Simulation summary

r2SCAN+rVV10 predicts that bismuth gallium oxide (Bi₃GaO₆) [No. 36] has a cell volume per atom of 15 Å^3/atom.

r2SCAN predicts that strontium hafnium nitride (SrHfN₂) [No. 129] has a cell volume per atom of 17 Å^3/atom.

r2SCAN predicts that cesium cadmium indium fluoride (CsCdInF₆) [No. 74] has a cell volume per atom of 19 Å^3/atom.

r2SCAN predicts that magnesium beryllium telluride (MgBe₂Te₃) [No. 9] has a cell volume per atom of 26 Å^3/atom.

r2SCAN gives intermetallic Dy₄Hg [No. 166] a cell volume per atom of 29 Å^3/atom.

r2SCAN gives β-Ti3Au [Pm-3n] a cell volume per atom of 16 Å^3/atom. Measurements on it find a volume of 16.54 Å³/atom (diffraction).

r2SCAN+rVV10 gives Ti₈ON₇ [No. 225] a cell volume per atom of 9 Å^3/atom.

r2SCAN gives ThCu5In [Pnma] a cell volume per atom of 16 Å^3/atom.

r2SCAN predicts that Sr2GdRuO6 [P21/c] has a cell volume per atom of 14 Å^3/atom.

r2SCAN+rVV10 predicts that EuZn2Sb2 [P-3m1] has a cell volume per atom of 26 Å^3/atom.

r2SCAN predicts that Sc₅GeS₅ [No. 12] has a cell volume per atom of 20 Å^3/atom.

r2SCAN predicts that hcp Co [No. 194] (NM calculation) has a cell volume per atom of 10 Å^3/atom. As measured, Co (P63/mmc) has a volume of 11.07 Å³/atom (diffraction).

r2SCAN gives chalcopyrite CuGaSe₂ a cell volume per atom of 22 Å^3/atom. Experimentally, it has a volume of 21.76 Å³/atom (293 K, diffraction).

HSE06+D3 gives BiAsSe₃ [No. 160] a cell volume per atom of 24 Å^3/atom.

HSEsol gives Al₃₂BiSb₁₅P₁₆ [No. 82] a cell volume per atom of 24 Å^3/atom.

r2SCAN+rVV10 gives Ga3AlO6 [P-1] a cell volume per atom of 10 Å^3/atom.

r2SCAN gives In₂₄V₇AsO₅₆ [No. 42] a cell volume per atom of 12 Å^3/atom.

r2SCANh gives Y₂₇AsN₂₆ [No. 225] a cell volume per atom of 15 Å^3/atom.

r2SCAN predicts that Sr₂VO₄Cl [No. 57] has a cell volume per atom of 18 Å^3/atom.

r2SCAN+rVV10 gives CsCd(NO2)3 [R3] a cell volume per atom of 14 Å^3/atom. Measurements on it find a volume of 14.77 Å³/atom (diffraction).

r2SCAN+rVV10 gives lithium copper indium telluride (LiCuIn₂Te₄) [No. 82] a cell volume per atom of 31 Å^3/atom.

HSE06+D3 gives yttrium scandium indium sulfide (Y₁₁ScIn₁₂S₃₆) [No. 6] a cell volume per atom of 26 Å^3/atom.

r2SCAN gives KZnPO₄ [No. 4] a cell volume per atom of 14 Å^3/atom. Experimentally, KZnPO4 (Pna21) has a volume of 15.30 Å³/atom (diffraction).

r2SCAN predicts that CuPd5Te8 [F-43m] has a cell volume per atom of 25 Å^3/atom.

r2SCAN gives rhombohedral YOF a cell volume per atom of 13 Å^3/atom. Experimentally, it has a volume of 13.10 Å³/atom (diffraction).

HSEsol gives ordered AgIn₀.₉₃₇₅Al₀.₀₆₂₅SeS [No. 5] a cell volume per atom of 25 Å^3/atom.

r2SCAN gives rhodium zinc boride (Rh₁₈Zn₁₁B₈) [No. 127] a cell volume per atom of 12 Å^3/atom. When it is measured, the volume is 12.14 Å³/atom (diffraction).

PBEsol gives protactinium iridium boride (Pa₂Ir₆B) [No. 225] a cell volume per atom of 16 Å^3/atom.

r2SCAN+rVV10 gives Na₄SiO₄ [No. 2] a cell volume per atom of 12 Å^3/atom. Experimentally, it has a volume of 12.71 Å³/atom (diffraction).

r2SCAN gives iron aluminum germanide (Fe₃AlGe) [No. 166] a cell volume per atom of 14 Å^3/atom.

r2SCAN predicts that Pt5SnSi [P4/mmm] has a cell volume per atom of 16 Å^3/atom.

r2SCAN gives praseodymium nickel germanide (Pr₂Ni₃Ge₅) [No. 72] a cell volume per atom of 17 Å^3/atom.